Ba2BiTaO6 [R-3] (+1% biaxial strain in the (10-10) plane) was studied in DFT (r2SCAN), where its c-axis lattice parameter equals 14.86 Å, its mass per unit volume equals 7.966 g cm⁻³, its mean distance to the closest neighbouring atom equals 2.176 Å, its minimum first-shell coordination distance d_min of O equals 1.995 Å, its distance from O to its farthest first-shell neighbor equals 2.001 Å and its (10-10) out-of-plane strain equals -1.490 %.
LuSc2S4 [C2/m] was studied in optB88-vdW, where its calculated VBM–CBM gap equals 0.00 eV.
CdZrZnSn [Pmmm] was studied in DFT (r2SCAN), where its formation energy from the elements equals -0.28 eV/atom.
CaMgO2 [P4/nmm] was studied in hybrid DFT (HSE06), where its calculated VBM–CBM gap equals 4.39 eV.
Li2YBiTe4 [P2/m] was studied in DFT-PBEsol, where its lowest zone-center optical phonon frequency (negative if imaginary) equals 32.02 1/cm, its mean high-frequency relative permittivity equals 12.27 and its direction-averaged n(0) equals 3.503.
Hg4Cd3Se2Te5 [R3m] (on the lattice of Hg4Zn3Se2Te5) was studied in PET-OMat-S (machine-learned potential) (remark: without LO-TO splitting), where its maximum zone-center phonon frequency (no LO-TO splitting) equals 190 1/cm.
ScAgSe2 [P3m1] (fixed ScAgS2 cell) was studied in hybrid DFT (HSE06), where its calculated VBM–CBM gap equals 1.73 eV.
In3GaAs3Sb [Pm] (+1.5% uniaxial strain along [001]) was studied in DFT (r2SCAN) (remark: without LO-TO splitting), where its maximum zone-center phonon frequency (no LO-TO splitting) equals 223 1/cm.
La2Pt [I4/mcm] was studied in PET-OMat-S (machine-learned potential), where its volume per atom equals 29.2 A^3/atom.
CsRbPdH4 [Pmmm] was studied in N12, where its me* equals 0.35 mₑ.
Within DFT (LDA), ScPt5Al2 [I4/mmm] is found to have a DOS near EF (about ±0.2 eV) of 0.206 states/eV per atom.
Within r2SCAN+rVV10, Hf4W [I4/m] is found to have a formation energy from the elements of 0.09 eV/atom.
Within hybrid DFT (HSE06), BaCaS2 [R-3m] (fixed SrCaS2 cell) is found to have a calculated VBM–CBM gap of 2.83 eV.
hcp Zn [P63/mmc] (started as hcp) was studied in hybrid DFT (HSE06), where its DOS near EF (about ±0.2 eV) equals 0.159 states/eV per atom and its average band velocity magnitude at EF equals 16.17 10⁵ m/s.
Within hybrid DFT (HSE06), PoO2 [Fm-3m] (+1% biaxial strain in the (001) plane) is found to have a calculated Eg^dir of 4.025 eV, a strain energy per atom of 3.453 meV per atom and a mean in-plane stress (negative in compression) of 4.104 GPa.
Within hybrid DFT (HSE06), MgCd3SeTe3 [P3m1] (under uniaxial strain of +1.5% in the [11-20] direction) is found to have an a-axis lattice constant of 4.545 Å, a c-axis lattice parameter of 14.81 Å, a mass per unit volume of 5.104 g cm⁻³, a mean distance to the closest neighbouring atom of 2.759 Å, a minimum first-shell coordination distance d_min of Cd of 2.666 Å and a distance from Cd to its farthest first-shell neighbor of 2.849 Å.
Zr2TaSiC4 [P3m1] ((11-20)-plane biaxial strain: +3%) was studied in DFT-PBEsol, where its lowest zone-center optical phonon frequency (negative if imaginary) equals 48.82 1/cm.
Hf4ZrTiN4 [P2/m] was studied in hybrid DFT (HSE06), where its formation energy from the elements equals -1.49 eV/atom.
In5AlP2As4 [R3] was studied in DFT-PBEsol, where its volume per atom equals 26.2 A^3/atom.
In6PAs4Sb [Pmm2] was studied in DFT (LDA) (remark: doubtful: it includes the strain energy of another functional's geometry), where its formation energy from the elements equals -0.16 eV/atom.
Ga5P3As2 [C2] was studied in DFT-PBEsol, where its calculated Eg^dir equals 1.232 eV. Measurements on GaP0.6As0.4 (alloy, F-43m) find a smallest direct gap of 2.16 eV (polycrystal, 1e+17 carriers per cm³, 300 K, electroreflectance).
Within DFT-PBEsol, In2Al2PAs3 [P-4m2] (+2% (110) biaxial strain, out-of-plane dimension fixed) is found to have a lowest zone-center optical phonon frequency (negative if imaginary) of 57.71 1/cm.
Rb2MgICl3 [Immm] was studied in DFT (r2SCAN), where its volume per atom equals 34.0 A^3/atom.
Within DFT-PBEsol, SrPtSe6 [P-1] is found to have a volume per atom of 30.0 A^3/atom.
CuGaC4PN3 [R3m] was studied in DFT-PBEsol, where its volume per atom equals 21.5 A^3/atom.
stannite-type Cu2CdSiTe4 (+1.5% (001) biaxial strain, out-of-plane dimension fixed) was studied in PET-OMAD-S (machine-learned potential) (remark: without LO-TO splitting), where its maximum zone-center phonon frequency (no LO-TO splitting) equals 332 1/cm.
AuCd2Ga [R3m] (fixed AuIn2Ga cell) was studied in MS-PBEl, where its calculated VBM–CBM gap equals 0.00 eV.
Within HSEsol, AgSO3 [P21/m] (remark: doubtful: this method may have relaxed the cell to another structure than the given one) is found to have a calculated VBM–CBM gap of 3.27 eV.
Within r2SCAN+D4, Ga3AlPSb3 [Cm] (-1% biaxial strain in the (010) plane) is found to have a strain energy per atom of 2.238 meV per atom and a mean in-plane stress (negative in compression) of -1.378 GPa.
Within DFT-PBEsol, NbPd2Sn [Fm-3m] is found to have a volume per atom of 16.7 A^3/atom.
Within hybrid DFT (HSE06), LaZrN2 [R-3m] (fixed YZrN2 cell) is found to have a calculated VBM–CBM gap of 0.00 eV.
Within DFT (r2SCAN), zinc-blende GaSb [F-43m] (remark: without LO-TO splitting) is found to have a maximum zone-center phonon frequency (no LO-TO splitting) of 224 1/cm. In experiments on it, the highest zone-centre phonon is 225.6 cm⁻¹ (zinc blende, Raman scattering).